CdHgS2 [P3m1], P3m1 order with 17% unlike pairs / RPBE / relative energy vs. the P3m1 ordering with 33% heteroatomic pairs -0.799 meV atom⁻¹
hcp scandium [P63/mmc] / GGA-PBEsol / mean atomic volume 23.6 Å^3/atom [measured: volume 24.81 Å³/atom (diffraction)]
Tl4Pt [Im-3m], at 2 gigapascals / GGA-PBEsol / mean atomic volume 27.0 Å^3/atom
ordered Sn0.25Si0.75 [Cm] / GGA-PBEsol / formation energy per atom 0.15 eV atom⁻¹
ordered Ba0.5Sr0.5ZrO3 [P4/mmm] / GGA-PBEsol / crystal density 5.841 g/cm3 / average distance from each atom to its closest neighbor 2.239 Å / unit cell dimension a 4.152 Å / unit cell dimension c 8.302 Å / average of the 6 shortest interatomic distances from the Zr site 2.076 Å
BiPN2Cl4 [Cm] / DFT-LDA (remark: doubtful) / conduction-band effective mass 1.55 m₀
ordered Ge0.4Si0.6 [C2/m], (001) biaxial strain, ε = +2.4% / GFN1-xTB (tight binding) (remark: doubtful: the gap is so narrow that the bands may be inverted) / conduction-band effective mass 0.35 m₀
Ti2N2O [Cmc21], [001] axis strained uniaxially by -2% / GGA-PBE / mean atomic volume 16.5 Å^3/atom
Ba2BiTaO6 [R-3] / BLYP / formation energy per atom -2.75 eV atom⁻¹
Ca3AsPO8 [R3m], on the lattice of Ca3SbPO8 / PBEsol+D3(BJ) / calculated band gap 3.88 eV
HfSiC2 [P3m1], [0001] axis strained uniaxially by -2% / AM05 / mean atomic volume 12.8 Å^3/atom
Nb3N2 [R-3m], (0001) biaxial strain, ε = +1% / GGA-PBE / electronic density of states near the Fermi level (within about 0.2 eV) 0.473 states/eV per atom / energy difference ΔE with respect to the unstrained lattice 3.146 meV atom⁻¹ / ⟨σ_∥⟩ (tension positive) 4.152 GPa
In3Lu [Pm-3m] / PET-OMAD-S (machine-learned potential) / mean atomic volume 23.2 Å^3/atom [measured: volume 23.59 Å³/atom (diffraction)]
CuTi [P3m1] / GGA-PBEsol / electronic density of states near the Fermi level (within about 0.2 eV) 0.938 states/eV per atom
Ni3GeSi2 [Pm], [001] axis strained uniaxially by -2% / r²SCAN / mean atomic volume 11.9 Å^3/atom
ordered In0.5Ga0.5P0.5As0.5 [R3m], (0001) biaxial strain, ε = -0.5% / PET-OMat-S (machine-learned potential) / energy difference ΔE with respect to the unstrained lattice 0.452 meV atom⁻¹ / ⟨σ_∥⟩ (tension positive) -0.595 GPa
zinc-blende ZnS [F-43m] / DFT-LDA / calculated smallest valence-to-conduction band gap at the same k-point 2.363 eV [measured: band gap 3.6 eV (sphalerite, at Γ)]
Sn2Pt [P-3m1] / PBE+D3(BJ) / θ_D from the mean sound velocity 169.2 K
Pt2SnS2Te3Se, two-dimensional crystal, uniaxial strain ε_xx = +1.2%, x ∥ shortest lattice vector / GGA-PBEsol (remark: doubtful) / m_h* (harmonic average over directions) 0.833 m₀
MoW2Sn2S10, two-dimensional crystal / optB88-vdW (remark: doubtful: it includes the strain energy of another functional's geometry) / formation energy per atom -0.47 eV atom⁻¹
ordered PtPdGe0.5Si0.5 [Cm], [010] axis strained uniaxially by -2.4% / GGA-PBEsol / mean atomic volume 15.7 Å^3/atom
In2ScYN4 [Pmmm], [001] axis strained uniaxially by +1% / PET-MAD-S 1.6 (machine-learned potential) / min. optical phonon freq. at Γ (imag. as negative) 110.5 cm⁻¹
rock-salt HfC [Fm-3m] / r²SCAN (remark: without LO-TO splitting) / highest Γ-point phonon frequency 421 cm⁻¹
GeBi2Sb2Te7 [P3m1] / PBE0@PBE (remark: doubtful: the step to a band edge, which was taken from another method's bands, may not hold here) / calculated smallest valence-to-conduction band gap at the same k-point 0.910 eV